When AgCl (Fm-3m) is measured, the volume is 21.33 Å³/atom (diffraction).
Q: What does GGA-PBEsol give for rock-salt AgCl?
A: The V/N is 20.1 Å^3/atom.